Simulation summary

iron diarsenide [I4/mcm] was studied in r2SCAN, where its calculated electronic band gap equals 0.00 eV. Measurements on FeAs2 (marcasite/loellingite type, Pnnm) find a band gap of 0.2 eV (300 to 550 K, thermal gap, from slope Eg/2kT, resistivity vs temperature).
ErPtSi [Pnma] was studied in r2SCAN, where its K0 equals 148 GPa.
Within r²SCAN+D4, titanium nitride bromide [R3̄m] is found to have a formation enthalpy of -1.60 eV atom⁻¹.
Within LDA against the same mixture, HgNi [Pm3̄m] (compare: mixture) is found to have a LDA decomposition energy (compound minus competing-phase mixture) of 124 meV per atom.
TlCsO₂ [R3̄m] was studied in r2SCAN, where its effective hole mass mh* along the direction of largest mass equals 2.16 mₑ, its density of states effective mass of holes mdh equals 10.72 mₑ, its splitting between the top two valence bands at the VBM equals 0.09 eV and its minimum energy spacing between the highest and second-highest valence bands near the band edge equals 0.00 eV.
LiKSe [P4/nmm] was studied in r2SCAN, where its crystal density equals 2.84 g/cm³, its ΔE vs. competing phases equals -48 meV per atom and its atomisation energy per atom equals 3.06 eV atom⁻¹.
trigonal rubidium hexafluorogermanate was studied in r²SCAN+rVV10, where its crystal density equals 4.38 g/cm³, its ΔE vs. competing phases equals -69 meV per atom and its atomisation energy per atom equals 4.28 eV atom⁻¹.
Within r2SCAN, AlTlCs₂F₆ [Fm3̄m] is found to have a crystal density of 5.49 g/cm³, a ΔE vs. competing phases of -24 meV per atom and an atomisation energy per atom of 4.44 eV atom⁻¹.
Within HSE06, Ca₂SbI [R3̄m] is found to have a calculated minimum direct energy gap of 2.17 eV.
Within r2SCAN, antiperovskite AlLa₃N [Pm3̄m] is found to have a cell volume per atom of 26.6 Å3/atom.
Within r²SCAN with independent particles and HSE06's gap, where absorption reaches 1 per μm, CdCuLaP₂ [P3m1] (gap: HSE06, wavelength: 589, thickness: 500) (remark: by direct transitions alone, 0.99 eV above the indirect gap) is found to have a threshold energy hν for an absorption coefficient of 1 per micron of 1.66 eV.
BiCa₂Cl [R3̄m] (gap: own, wavelength: 589, thickness: 500) was studied in r²SCAN+rVV10, where its calculated blueshift of the optical absorption onset from the electronic band gap equals 0.21 eV, its calculated EP at the smallest direct gap equals 1.28 eV, its variation of the optical absorption onset with polarisation equals 0.77 eV, its α(589 nm) equals 13.16 per μm, its photovoltaic efficiency limit for an absorber thickness of 500 nm equals 21.2 % and its n at 589 nm equals 3.01.
BeCaSi [P6̄m2] was studied in r2SCAN, where its total magnetic moment per atom equals 0.00 μ_B/atom.
Within Boltzmann equation in PBEsol, YAgS2 [P3m1] is found to have an average lattice thermal conductivity at 300 K from the Boltzmann transport equation (PBEsol) of 1.20 W/(m·K).
ScKO₂ [R3̄m] was studied in r2SCAN, where its cell volume per atom equals 13.7 Å3/atom.
CdK₄P₂ [R3̄m] was studied in HSE06, where its calculated electronic band gap equals 1.52 eV.
Within r2SCAN, CdAgNaS₂ [P3m1] (remark: without LO-TO splitting) is found to have a highest Γ-point phonon frequency of 237 cm-1.
Within r²SCAN+rVV10, Na4BeP2 [R-3m] is found to have a crystal density of 1.68 g/cm³, a ΔE vs. competing phases of 19 meV per atom and an atomisation energy per atom of 2.71 eV atom⁻¹.
Within r2SCAN, Ba2AlNbO6 [Fm-3m] is found to have a highest zone-centre vibrational wavenumber excluding the longitudinal-optical (LO) shift of 761 cm-1, a position of the strongest Raman peak between 120 and 400 cm⁻¹ of 140 cm-1, an absolute Raman efficiency of the dominant line in the 120–400 cm⁻¹ window of 43.3 10⁻⁹ per cm and steradian, a total Raman scattering efficiency in the 120–400 cm⁻¹ range (excluding LO modes) of 43.3 10⁻⁹ per cm and steradian and an area of the dominant Raman band in the 120–400 cm⁻¹ window normalised to the whole-spectrum area of 7 %.
Within PBEsol, at 300 K with vibrations, Heusler AlTiNi₂ is found to have an atomic volume at 300 K with phonon contributions (PBEsol) of 12.52 Å3/atom.
BeHgTe₂ [I4̄2d] was studied in r2SCAN, where its crystal density equals 6.85 g/cm³, its ΔE vs. competing phases equals 19 meV per atom and its atomisation energy per atom equals 2.51 eV atom⁻¹.
NaLuO2 [R-3m] was studied in r2SCAN, where its crystal density equals 7.31 g/cm³, its ΔE vs. competing phases equals -141 meV per atom and its atomisation energy per atom equals 5.83 eV atom⁻¹.
cesium hexafluorostannate [P3̄m1] was studied in r2SCAN, where its crystal density equals 4.78 g/cm³, its ΔE vs. competing phases equals -66 meV per atom and its atomisation energy per atom equals 4.12 eV atom⁻¹.
Within r²SCAN+rVV10, NaSbSe₂ [C2/c] is found to have a conduction-band density of states effective mass of 1.53 mₑ, an electron effective mass in the lightest direction of 0.17 mₑ, a largest principal value of the conduction-band effective mass tensor of 4.46 mₑ, a splitting between the lowest and next conduction bands at the conduction band minimum of 0.02 eV, a density of states effective mass of holes mdh of 0.33 mₑ and a smallest principal effective mass of holes of 0.19 mₑ.
Ba2BiCl [R-3m] was studied in r²SCAN+rVV10, where its static relative permittivity equals 16.3.
Within r²SCAN, of the electrons alone, at long wavelengths, lithium hexafluoroantimonate [Fm3̄m] is found to have a refractive index (RI) of 1.365 and a refractive index anisotropy (Δn) of 0.000.
sphalerite zinc selenide was studied in r²SCAN+rVV10, where its cell volume per atom equals 22.4 Å3/atom. In experiments on ZnSe (F-43m), the volume is 22.55 Å³/atom (diffraction).
a MnP-type platinum silicide(101) slab was studied in r2SCAN, where its WF equals 5.05 eV. When PtSi (Pnma) is measured, the work function is 4.97 eV.
Cs2InAlF6 [Fm-3m] (gap: HSE06, wavelength: 193, thickness: 500) was studied in r2SCAN, where its calculated EP at the smallest direct gap equals 2.12 eV.
cubic magnesium hexafluorozirconate was studied in PBEsol, where its high-frequency dielectric constant ε∞ equals 2.04, its lowest zone-center optical phonon frequency equals 27 cm-1 and its frequency of the highest optical mode at the Γ point (LO–TO splitting included) equals 653 cm-1.
Within HSE06, half-Heusler RhThSb is found to have a calculated electronic band gap of 1.19 eV.
AlLiC [F4̄3m] (temperature: 300) was studied in Boltzmann equation in PET-MAD (on a structure that the potential relaxed and DFT didn't), where its mean LTC at 300 K (phonon Boltzmann equation, machine-learned force field) equals 46.20 W/(m·K), its MLIP-BTE lattice thermal conductivity κL in the best-conducting direction at 300 K equals 46.20 W/(m·K), its MLIP-BTE phonon thermal conductivity at 300 K, minimised over all directions equals 46.2 W/(m·K), its ratio of κL along the most conductive direction to that along the least conductive at 300 K (Boltzmann transport, ML interatomic potential) equals 1.00, its mean phonon thermal conductivity κph at 300 K for isotopically pure material (Boltzmann transport, machine-learned force field) equals 46.70 W/(m·K) and its average fractional linewidth Γ/ω at T = 300 K from the phonon BTE with an ML potential equals 1.1 %.